[GFN1-xTB (tight binding)] monoclinic Ti3V3C2N4 [C2/m], biaxially strained by -2.4% in the (001) plane: energy relative to the unstrained cell = 12.39 meV/atom, mean in-plane stress, positive in tension = -10.69 GPa
[optB88-vdW] SbGa2BN4 [Cm], at 5 GPa: density of states within about 0.2 eV of the Fermi level = 0.082 states/eV per atom
[PBEsol] tetragonal FeMnCdPb [P4mm]: lattice constant a = 3.404 Å, lattice constant c = 6.002 Å, density = 10.28 g/cm³, mean distance to the nearest neighbour = 2.808 Å, shortest distance from Pb to its first shell of neighbours = 2.839 Å, longest distance from Pb to its first shell of neighbours = 3.404 Å
[PBE] trigonal Cd3Zn3S4Se2 [P3m1], biaxially strained by -1% in the (0001) plane: electron effective mass = 0.11 electron masses
[PBEsol] hexagonal Al2SeS [P-6m2], biaxially strained by +0.8% in the (0001) plane: calculated smallest direct gap = 2.079 eV
[PBEsol] trigonal B2NP [P3m1], uniaxial [1-100] strain of +1%: lattice constant a = 2.896 Å, lattice constant c = 4.849 Å, density = 3.159 g/cm³, mean distance to the nearest neighbour = 1.689 Å, shortest distance from P to its first shell of neighbours = 1.847 Å, longest distance from P to its first shell of neighbours = 1.973 Å
[PBEsol] NbMoN2 [Pmm2], -2.4% biaxial strain in the (001) plane: volume = 9.9 Å³ per atom
[rev-vdW-DF2] As4PI [P4mm]: formation energy = 0.26 eV per atom
[PET-OMat-S (machine-learned potential)] trigonal GaVCSi [P3m1]: volume = 15.1 Å³ per atom
[PBE] trigonal La5AlO9 [P3m1]: electron effective mass = 0.89 electron masses
[PBE] Zn2SSe [P3m1]: calculated smallest direct gap = 1.518 eV
[PBEsol] CaCu2P2 [I4/mmm]: density of states within about 0.2 eV of the Fermi level = 0.320 states/eV per atom, Drude plasma energy (mean over directions) = 3.349 eV, Drude plasma energy (in the basal plane) = 3.239 eV, Drude plasma energy (along c) = 3.559 eV, resistivity times mean free path, ρλ (mean over directions) = 21.89 10⁻¹⁶ Ω m², resistivity times mean free path, ρλ (in the basal plane) = 25.35 10⁻¹⁶ Ω m²
[r²SCAN] monoclinic Ti5Al3N8 [C2/m]: density of states within about 0.4 eV of the Fermi level = 0.310 states/eV per atom
[PET-OMat-S (machine-learned potential)] monoclinic AuCo2BiO4 [C2/m], biaxially strained by -3% in the (001) plane: energy relative to the unstrained cell = 23.01 meV/atom, mean in-plane stress, positive in tension = -10.18 GPa
[r2SCAN+D3(BJ)] LaCuOSe [P4/nmm]: calculated band gap = 1.85 eV; vs experiment: band gap = 2.82 eV (tetragonal, direct)
[r²SCAN] rock-salt LiCl [Fm-3m], -2% uniaxial strain along [111]: energy relative to the unstrained cell = 1.872 meV/atom, uniaxial stress, positive in tension = -1.308 GPa
[PET-OMAD-S (machine-learned potential)] Ge5STe4 [Cm]: volume = 24.9 Å³ per atom
[PBE] rhombohedral NaBiSSe [R3m]: lowest optical phonon at the zone centre (negative if imaginary) = 72.92 cm⁻¹
[PBEsol] trigonal CdZnTe2 [P3m1]: bulk modulus = 45 GPa
[PBEsol] orthorhombic CoB [Pnma], external pressure of 10 GPa (remark: doubtful): density of states within about 0.2 eV of the Fermi level = 0.171 states/eV per atom
[LDA] cubic ThNi2 [Fd-3m]: density of states within about 0.2 eV of the Fermi level = 0.934 states/eV per atom
[SCAN] Sn2ZnSe3 [P-3m1] (remark: doubtful: it includes the strain energy of another functional's geometry): formation energy = -0.36 eV per atom
[PBE] tetragonal Sr2PbTi3O9 [P4/mmm], biaxially strained by -0.5% in the (001) plane: energy relative to the unstrained cell = 0.752 meV/atom, mean in-plane stress, positive in tension = -1.710 GPa
[r²SCAN] trigonal Mg3SiGe2N6 [P31c]: hole mass (harmonic mean over directions) = 1.041 m_e
[PBEsol] cubic CaZrO3 [Pm-3m]: electron effective mass = 0.50 electron masses
[LDA] trigonal AgAuCuBi [P3m1] (remark: doubtful): mean Fermi velocity = 8.805 10⁵ m/s
[SevenNet-0 (machine-learned potential)] orthorhombic InAuSe [Cmme]: volume = 33.7 Å³ per atom
[PBEsol] cubic LiZn [Pm-3m]: formation energy = -0.12 eV per atom
[PBE+D3(BJ)] trigonal Pt2S3Se [P3m1], at the lattice parameters of Sn2S3Se: calculated smallest direct gap = 0.748 eV
[MACE-MPA-0 (machine-learned potential)] tetragonal In6AlBN8 [P-42m]: bulk modulus = 132 GPa
[r²SCAN] cubic BaTiO3 [Pm-3m], -0.5% uniaxial strain along [110] (remark: without LO-TO splitting): highest zone-center phonon = 477 cm⁻¹; vs experiment: unstrained BaTiO3 (tetragonal perovskite, P4mm): highest zone-centre phonon = 520 cm⁻¹ (powder, 300 K, Raman spectroscopy)
[AM05] trigonal VMoN2 [P-3m1], uniaxial [0001] strain of +3%: density of states within about 0.2 eV of the Fermi level = 0.488 states/eV per atom, mean Fermi velocity = 4.954 10⁵ m/s